Calculated properties

Mn$_{3}$Fe in P4/mmm
functional: r²SCAN
volume: 13.1 Å³ per atom

NaNdFeWO6 in P21
functional: r²SCAN
volume: 11.9 Å³ per atom

Hf$_{2}$AuSb$_{3}$ in P$\bar{4}$m2
functional: r²SCAN
volume: 22.7 Å³ per atom

PbBi$_{2}$Se$_{4}$ in R$\bar{3}$m
functional: r²SCAN+rVV10
volume: 29.0 Å³ per atom

ZrNi$_{2}$Al$_{5}$ in I4/mmm
functional: r²SCAN+rVV10
volume: 14.4 Å³ per atom

GdCo2 in Fd-3m
functional: r²SCAN
volume: 15.6 Å³ per atom

YZr$_{2}$Ru$_{3}$ in P$\bar{3}$m1
functional: r²SCAN
volume: 18.0 Å³ per atom

Cu$_{2}$ZnBr$_{4}$ in P$\bar{4}$2m
functional: HSE06
volume: 26.3 Å³ per atom

Ag$_{2}$GaAlO$_{4}$ in P$\bar{3}$m1
functional: HSE06
volume: 11.5 Å³ per atom

LiGdCuTe$_{4}$ in P4/nmm
functional: r²SCAN
volume: 27.0 Å³ per atom

Cd$_{2}$O(OH)$_{2}$ in P$\bar{3}$m1
functional: r²SCAN+D4
volume: 10.9 Å³ per atom

CuMnO$_{2}$ in C2/m
functional: r²SCAN
volume: 11.5 Å³ per atom
measured: volume 11.38 Å³/atom (diffraction)